DFT results

crystal, space group, case, experimental value, method, remark, result
Al5P2As2Sb, Imm2, -, -, LDA, -, E_form -0.46 eV/atom
Si4TaTi, F222, "(110) face, 6.2 Å film", -, r2SCAN+rVV10, doubtful: it includes the strain energy of another functional's geometry, E_surf 2.81 J/m²
Mo3SSe3Te2, -, "neutral V_{Se} (site 2 of 3) in a sheet, 27-atom cell", -, HSE06@PBE, -, theoretical largest energy gap near the Fermi level 1.552 eV; theoretical HOMO-LUMO gap 1.552 eV
ferroelectric sodium nitrite, -, "(110) face, 11.9 Å film", -, GGA-PBE, -, ionization energy 5.61 eV
BaSrZrTiO6, Pmm2, -, -, GGA-PBE, -, average electron effective mass 0.68 m0
ZnSiN2 (zinc silicon nitride), P3m1, "Ga_{Zn}, 1 in 9", -, GGA-PBE, -, "a 3.089 angstrom; unit-cell parameter c 5.244 angstrom; doped-site bond distance d_avg, averaged over the 4 nearest neighbours 1.945 angstrom; change in cell volume per atom 0.583 %"
AsCuSiZr, P4/nmm, "(100) face, 9.1 Å film", -, GGA-PBEsol, -, workfunction 4.56 eV
C2N3Nb6Si, Amm2, -, -, r2SCAN+rVV10, doubtful: it includes the strain energy of another functional's geometry, Nb2CN–Nb2SiN mixing energy (Amm2 endmembers as reference) 109.1 meV per atom
AsGa3Sb2, Cmc21, "(110) face, 4.1 Å film", -, r²SCAN, -, CBM depth below vacuum 3.68 eV
ordered In0.25Ga0.75As0.5Sb0.5, Pm, -, -, GGA-PBEsol, -, E_form -0.16 eV/atom
F4FeNi, Cmmm, "(010) face, 13.4 Å film", -, GGA-PBEsol, -, density of states N(E) averaged over approximately E_F ± 0.2 eV 0.776 states/eV per atom; near-E_F spin polarization -100 %; maximum local spin moment 3.785 μ_B
Co2Cu2Al, I4/mmm, -, -, EAM (force field), -, average volume per atom 12.4 Å3/atom
ordered Mg0.5Hg0.5Se0.5Te0.5, R3m, "(11-20) face, 11.1 Å film", -, r²SCAN, doubtful: it includes the strain energy of another functional's geometry, E_surf 0.27 J/m²
zinc blende indium phosphide, F-43m, "(110) face, 6.3 Å film", "bulk InP (zincblende, F-43m): band gap 1.34 eV (300 K)", r²SCAN, -, theoretical band gap E_g 0.96 eV
Ti2SnGeO8, Immm, "(010) surface, 9.8 Å film", -, PBE0, -, theoretical lowest direct bandgap 3.405 eV
HfMoSi, Pnma, "(001) face, 12.3 Å film", -, SevenNet-0 (machine-learned potential), -, E_surf 2.27 J/m²
AuCu3-type Sn3Y, -, "(111) face, 8.0 Å film", -, GGA-PBEsol, doubtful, density of states N(E) averaged over approximately E_F ± 0.2 eV 0.502 states/eV per atom
ordered Zr0.5Ti0.5O2, Pc, "(010) face, 5.0 Å film", -, GGA-PBE, -, ionization energy 7.61 eV
N2OZr2, Pnma, "(001) face, 16.8 Å film", -, WC, -, CBM depth below vacuum 3.99 eV
TiSiO4 (titanium orthosilicate), Cmmm, -, -, r²SCAN, -, theoretical band gap E_g 1.49 eV
orthorhombic germanium selenide, -, "sheet, 2 layers", "GeSe (Pnma): smallest direct gap 1.52 eV (nanostructure, 4 layers, diffuse reflectance)", LDA, -, theoretical lowest direct bandgap 0.978 eV
zinc blende copper(I) chloride, F-43m, -, formation enthalpy -137.2 kJ/mol, PET-OMAD-S+D3(BJ) (machine-learned potential), -, E_form -0.38 eV/atom
Cu5Pt, P-3m1, -, -, GGA-PBEsol, -, density of states N(E) averaged over approximately E_F ± 0.2 eV 0.330 states/eV per atom
1T-SnSe2, P-3m1, "sheet, 2 layers", -, PBE+D3(BJ), -, ionization energy 5.93 eV
hexagonal close-packed zirconium, -, -, -, LAK, -, density of states N(E) averaged over approximately E_F ± 0.4 eV 0.852 states/eV per atom
α-tin monoxide, -, "sheet, 2 layers", -, PBE+D3(BJ), -, cleaving energy 0.57 J/m²
ordered Mg0.5Cd0.5Se, I-42d, "neutral V_{Mg}, 32-atom cell", -, GGA-PBEsol, -, average outward displacement of the defect's nearest neighbors -0.172 angstrom; largest displacement magnitude among host-lattice atoms 0.177 angstrom
perovskite potassium magnesium fluoride, Pm-3m, "neutral V_{Mg}, 40-atom cell", -, PBE+D3, -, total spin magnetic moment of the cell 1.996 μ_B; maximum local spin moment 0.216 μ_B
Cr2NRu2, P4/mmm, -, -, GGA-PBE, doubtful, density of states N(E) averaged over approximately E_F ± 0.4 eV 1.109 states/eV per atom
NaLiS2, C2/m, "(010) surface, 4.6 Å film", -, GGA-PBEsol, -, E_surf 0.39 J/m²
GeHfO4, F-43m, "In substituting for Hf, 1 in 4", -, GGA-PBEsol, -, "doped-site bond distance d_avg, averaged over the 4 nearest neighbours 2.040 angstrom; change in cell volume per atom -7.351 %"
ordered InSe0.5S0.5, Cm, "sheet, 1 layer", -, HSE06@PBE, -, theoretical band gap E_g 2.54 eV